First-principles data

DFT (r2SCAN) predicts that VCaSbO6 [#163] has a nearest-neighbour V–O distance of 1.88 angstrom, a nearest-neighbour Sb–O distance of 1.98 angstrom and a nearest-neighbour Ca–O distance of 2.40 angstrom.
DFT (r2SCAN) gives NiAsSe [Pca21] a Ni-3d N(E_F) per eV per Ni atom of 0.77, an As-4s N(E_F) per eV per As atom of 0.087, an As-4p N(E_F) per eV per As atom of 0.32 and a Se-4p N(E_F) per eV per Se atom of 0.36.
DFT (r2SCAN) gives SnAlY2C [#123] an EFG V_zz (Y) of -15.9 ×10²¹ V/m², a (V_xx − V_yy)/V_zz at the Y site of 0.04, an EFG V_zz (Al) of -5.08 ×10²¹ V/m², a (V_xx − V_yy)/V_zz at the Al site of 0.00, an Al quadrupolar coupling constant C_Q (absolute value) of 18.0 MHz and a highest ν_NQR(Al) of 5.41 MHz.
DFT (r2SCAN) predicts that FrUSbO6 [Imma] has a conduction-band effective mass along b of 12 m0.
r2SCAN+U predicts that Cu4AgF7 [#44] has an E_f of -1.51 eV per atom.
r2SCAN+rVV10 predicts that C12H8INO2 [#43] has an electron effective mass along the c axis of 2.2 m0, a conduction-band effective mass along b of 5.8 m0 and a m_e*[100] of 20 m0.
DFT (r2SCAN) predicts that GaTi3N [#127] has a nearest-neighbour Ti–N distance of 2.03 angstrom and a nearest-neighbour Ti–Ga distance of 2.69 angstrom.
DFT (r2SCAN) gives Sc3Au2Zn9 [Immm] a Sc-3d N(E_F) per eV per Sc atom of 1.15, an Au-5d N(E_F) per eV per Au atom of 0.077 and a Zn-3d N(E_F) per eV per Zn atom of 0.010.
DFT (r2SCAN) predicts that CaHF13As2 [#14] has a H quadrupolar coupling constant C_Q (absolute value) of 0.295 MHz and a highest ν_NQR(H) of 0.222 MHz.
r2SCAN+rVV10 gives C9H9FN2O [P-1] an electron density-of-states effective mass of 5.4 m0, an effective density of states at the conduction band edge at 300 K of 3.2e+20 cm^-3, a gap to the next-higher conduction band of 0.26 eV, a hole effective mass m_h* of 7.4 m0, a hole DOS mass m_dh of 9.6 m0 and a N_v at 300 K of 7.4e+20 cm^-3.
DFT (r2SCAN) gives RuFeP2 [#26] a G-modulus of 118 GPa, a Young's modulus of elasticity of 295 GPa, a Poisson ratio of 0.25, a density ρ of 7.34 g/cm³, a B of 188 GPa and an A^U of 0.35.
DFT (r2SCAN) gives Cu2YCaSi4 [#38] a mean Bader atomic volume of calcium of 13.0 Å3, a mean Bader atomic volume of yttrium of 15.3 Å3, a mean Bader atomic volume of copper of 15.2 Å3 and a mean Bader atomic volume of silicon of 19.5 Å3.
r2SCAN+rVV10 predicts that antimonselite (antimony selenide) has a B_0 of 21 GPa. Measurements on it find a bulk modulus of 30 GPa (powder, pressure-volume equation of state).
r2SCAN+U+rVV10 gives AlFe2Cl8 [#12] a nearest-neighbour Fe–Cl distance of 2.16 angstrom and a nearest-neighbour Al–Cl distance of 2.31 angstrom.
DFT (r2SCAN) predicts that Al3FeV12 [#47] has a m(Fe) of -1.73 μB.
r2SCAN+rVV10 predicts that CeK2S3 [#12] has an electron density-of-states effective mass of 28 m0, an effective density of states at the conduction band edge at 300 K of 3.7e+21 cm^-3, a gap to the next-higher conduction band of 0.00 eV, a hole effective mass m_h* of 5.2 m0, a hole DOS mass m_dh of 9.5 m0 and a N_v at 300 K of 7.3e+20 cm^-3.